Nd2Mo4O15 (P-1): theory against experiment

Volume
- calculated, r2SCAN: 15.44 Å³/atom
- calculated, HSE06: 15.61 Å³/atom
- lab: 15.33 Å³/atom (293 K, diffraction)